DFT results

When PbTh(PO₄)₂ (P-1, No. 2) is calculated with r2SCAN, the mean atomic volume is 12.8 Å^3/atom.
When intermetallic Mg₆Rh₅Au (Cmmm, No. 65) is calculated with r2SCAN, the mean atomic volume is 15.1 Å^3/atom.
When Na₂YbMoO₄(PO₄) (Ibca, No. 73) is calculated with r2SCAN, the mean atomic volume is 14.1 Å^3/atom.
We ran r2SCAN on intermetallic HfNbGa (P4/nmm, No. 129) and found that its mean atomic volume is 18.5 Å^3/atom.
When intermetallic MgZnSn (F-43m, No. 216) is calculated with r2SCAN, the mean atomic volume is 21.6 Å^3/atom.
We ran r2SCAN on AuBe5-type ZrNi5 (F-43m) and found that its mean atomic volume is 12.2 Å^3/atom.
We ran r2SCAN+U on Tl2PbPu3O12 (P-1) and found that its mean atomic volume is 16.9 Å^3/atom.
We ran r2SCAN on SrCaCoN₂ (strontium calcium cobalt nitride) (C2/m, No. 12) and found that its mean atomic volume is 17.1 Å^3/atom.
We ran r2SCAN+rVV10 on Ca(SCN)2·2H2O (Pnma) and found that its mean atomic volume is 13.6 Å^3/atom. In experiments on it, the volume is 14.14 Å³/atom (diffraction).
When MnTi(PO4)2 (R3) is calculated with r2SCAN+U, the mean atomic volume is 12.5 Å^3/atom.
We ran r2SCAN on SrSnF₄ (strontium tin fluoride) (P4/mmm, No. 123) and found that its mean atomic volume is 16.3 Å^3/atom.
When intermetallic La₃IrIn₅ (P-62m, No. 189) is calculated with r2SCAN, the mean atomic volume is 26.8 Å^3/atom.
We ran r2SCAN+rVV10 on Ag₂GaCl₆ (silver gallium chloride) (C2/c, No. 15) and found that its mean atomic volume is 23.8 Å^3/atom.
We ran r2SCAN on intermetallic Au₄Ga (Cmmm, No. 65) and found that its mean atomic volume is 18.4 Å^3/atom.
We ran r2SCAN on intermetallic CaScPt (P4/nmm, No. 129) and found that its mean atomic volume is 24.6 Å^3/atom.
When K₇CaY₂B₁₅O₃₀ (R32, No. 155) is calculated with r2SCAN, the mean atomic volume is 13.9 Å^3/atom. As measured, it has a volume of 13.71 Å³/atom (296 K, diffraction).
We ran r2SCAN on intermetallic TiAuGaAl (Pmmm, No. 47) and found that its mean atomic volume is 15.8 Å^3/atom.
We ran r2SCAN+rVV10 on C₆H₆N₄NiS₂ (P2₁2₁2₁, No. 19) and found that its mean atomic volume is 12.3 Å^3/atom. When C6H6N4NiS2 (P212121) is measured, the volume is 13.13 Å³/atom (293 K, diffraction).
When Ta₁₀Ga₆N (tantalum gallium nitride) (P-31m, No. 162) is calculated with r2SCAN, the mean atomic volume is 15.7 Å^3/atom.
When FeWCl₅ (iron tungsten chloride) (C2/c, No. 15) is calculated with r2SCAN+U+rVV10, the mean atomic volume is 23.2 Å^3/atom. In experiments on it, the volume is 22.21 Å³/atom (298 K, diffraction).
When C18H14N2O2 (P-1) is calculated with r2SCAN+rVV10, the mean atomic volume is 9.2 Å^3/atom.
We ran r2SCAN+rVV10 on C₁₆H₂₈CuN₂O₁₀S₄ (P-1, No. 2) and found that its mean atomic volume is 9.3 Å^3/atom.
We ran r2SCAN+U on BaVF₆ (barium vanadium fluoride) (C2/m, No. 12) and found that its mean atomic volume is 14.1 Å^3/atom.
When TaV₅S₂ (tantalum vanadium sulfide) (Immm, No. 71) is calculated with r2SCAN, the mean atomic volume is 13.8 Å^3/atom.
When PuRh₃C (plutonium rhodium carbide) (Pm-3m, No. 221) is calculated with r2SCAN, the mean atomic volume is 14.7 Å^3/atom.
When CsMn(CO3)2 (P-1) is calculated with r2SCAN+U, the mean atomic volume is 14.1 Å^3/atom.
We ran r2SCAN on intermetallic YSc₁₂Zr₅ (C2/m, No. 12) and found that its mean atomic volume is 24.9 Å^3/atom.
We ran r2SCAN on Co₂FeRhSe₆ (cobalt iron rhodium selenide) (R3, No. 146) and found that its mean atomic volume is 17.4 Å^3/atom.
We ran r2SCAN+U on Lu₂Co(SO₄)₂(TeO₃)₂ (P-1, No. 2) and found that its mean atomic volume is 14.2 Å^3/atom.
When LaNiGa (C2/m) is calculated with r2SCAN, the mean atomic volume is 20.6 Å^3/atom. Experiment gives LaNiGa (P21/c) a volume of 20.64 Å³/atom (diffraction).
We ran r2SCAN on Zr2TiAs2 (P4/mbm) and found that its mean atomic volume is 18.4 Å^3/atom.
When SrCuAlSi₂ (strontium copper aluminum silicide) (I-4m2, No. 119) is calculated with r2SCAN, the mean atomic volume is 18.4 Å^3/atom.